Ta₂PdS₆ (space group C2/m, monoclinic), germanium at the sulfur position (site 3 of 3), 1 in 18
functional: DFT (LDA)
density of states within about 0.4 eV of the Fermi level: 0.228 states/eV per atom

HfCrSi (space group Pnma, orthorhombic), (001) slab, 11.7 Å film
functional: DFT-HSE06
density of states within about 0.2 eV of the Fermi level: 0.505 states/eV per atom

GeSi₄C₂ (space group Cm, monoclinic), tin at the silicon position (site 5 of 8), 1 in 24
functional: DFT-HSE06
density of states within about 0.4 eV of the Fermi level: 0.152 states/eV per atom

Ag₂GeS₂Te (space group Imm2, orthorhombic), (010) slab, 11.9 Å film
functional: DFT-HSE06
mean distance to the nearest neighbour: 2.370 Å
distance between the film's outermost nuclei: 9.939 Å
shortest distance between two atoms: 2.173 Å

YbCeSe₃ (space group Cmcm, orthorhombic)
functional: DFT-PBEsol
lattice constant a: 3.978 Å
lattice constant b: 13.15 Å
lattice constant c: 9.614 Å
density: 7.263 g/cm³
mean distance to the nearest neighbour: 2.796 Å
shortest distance between two atoms: 2.724 Å
experimental value: a = 4.023, b = 13.065, c = 9.885 Å (on the paper's own axes)

CaIrO₄ (space group P2₁/c, monoclinic), (010) slab, 10.3 Å film
functional: DFT-r2SCAN
electron affinity: 4.97 eV

BaOsBiO6 (space group P312), neutral Bi interstitial, 27-atom cell, from the pure elements
functional: DFT-HSE06
remark: doubtful: it includes the strain energy of another functional's geometry
formation energy: 0.25 eV

ordered Hf₀.₅Ti₀.₅Ag (space group P4mm, tetragonal), (110) slab, 9.4 Å film
functional: rev-vdW-DF2
work function: 4.40 eV

Rb₂Se₅ (space group C2/m, monoclinic)
functional: DFT-PBEsol
calculated smallest direct gap: 0.852 eV

ordered Cd₀.₇₅Hg₀.₂₅Se (space group Pmn2₁, orthorhombic), (110) slab, 11.3 Å film
functional: PET-MAD-S 1.6 (machine-learned potential)
surface energy: 0.28 J/m²

BaSrAg2Sb2Se6 (space group Pm)
functional: WC
remark: doubtful: it includes the strain energy of another functional's geometry
energy of mixing from BaAgSbSe3 and SrAgSbSe3 in the P21/m structure: 3.396 meV/atom

Ti₂GaGe₃, film with its surfaces parallel to the (010) planes, about 11 Å thick (on the ordered crystal's own axes)
functional: DFT-HSE06
density of states within about 0.2 eV of the Fermi level: 0.473 states/eV per atom

Rb₂N₃I (space group P4/mbm, tetragonal), (100) slab, 12.4 Å film
functional: DFT-PBEsol
electron affinity: 1.38 eV

Si2Se (space group Cmcm), sheet, 1 layer
functional: HSEsol
calculated band gap: 0.66 eV

SrSnF₆ (space group Fm3̄m, cubic)
functional: HISS+SOC
calculated smallest direct gap: 9.314 eV

CaCo₂SiGe (space group I4mm, tetragonal), neutral calcium-site vacancy, 25-atom cell, from the pure elements
functional: DFT-r2SCAN
formation energy: 3.54 eV

KNiIrCl₆ (space group P312, trigonal)
functional: DFT-r2SCAN
largest spin moment on one atom: 1.583 μB

Ru₂PtNiAl₄ (space group R3̄m, rhombohedral), (112̄0) slab, 10.5 Å film
functional: DFT-r2SCAN
surface energy: 1.96 J/m²

Co3Ni (space group Pmmn)
functional: TM
density of states within about 0.2 eV of the Fermi level: 0.630 states/eV per atom
spin polarisation near the Fermi level: -54.00 %
largest spin moment on one atom: 1.727 μB

PbAt₂ (space group R3̄m, rhombohedral), nanosheet, 2 layers
functional: r2SCAN+rVV10+SOC
cleavage energy: 0.24 J/m²

ScSe₅ (space group Cmcm, orthorhombic), tellurium at the selenium position (3-fold site), 1 in 30
functional: DFT-r2SCAN
remark: doubtful
density of states within about 0.4 eV of the Fermi level: 0.316 states/eV per atom

V₆IrAl (space group Pm3̄, cubic), neutral antisite iridium on the aluminum sublattice, 32-atom cell, from the pure elements
functional: DFT-HSE06
remark: doubtful: it includes the strain energy of another functional's geometry
formation energy: -1.46 eV

CsLiCl2 (space group P4/nmm), Br substituting for Cl (6-fold site), 1 in 16
functional: DFT-r2SCAN
substitution energy: 0.39 eV

Na₂LiCoH₆ (space group Fm3̄m, cubic), (110) slab, 9.9 Å film
functional: DFT-PBEsol
surface energy: 0.62 J/m²

RuRhNi₂ (space group I4̄m2, tetragonal), (100) slab, 3.6 Å film
functional: DFT-r2SCAN
work function: 5.03 eV

Sc₅Ga₃ (space group C2/m, monoclinic), indium at the gallium position (site 2 of 2), 1 in 12
functional: vdW-DF-C09
remark: doubtful: it includes the strain energy of another functional's geometry
substitution energy: 0.56 eV

Ni2SnSb (space group Pbcm), (010) surface, 10.2 Å film
functional: r2SCAN+rVV10
work function: 4.63 eV

VMn2Al5 (space group I4/mmm), neutral V vacancy, 32-atom cell, from the pure elements
functional: SOGGA
remark: doubtful: it includes the strain energy of another functional's geometry
formation energy: 1.24 eV

HfNi₂As₂ (space group P3̄m1, trigonal), (112̄0) slab, 5.9 Å film
functional: vdW-DF-C09
work function: 4.47 eV

BaSr2Y3Ag3In3 (space group Imm2)
functional: PET-OMAD-S (machine-learned potential)
bulk modulus: 43 GPa

La₂PdAs (space group Cmcm, orthorhombic), (001) slab, 4.4 Å film
functional: DFT-PBEsol
calculated band gap: 0.00 eV

InGa3P4 (space group Pm-3m)
functional: DFT-HSE06
volume: 17.8 Å³ per atom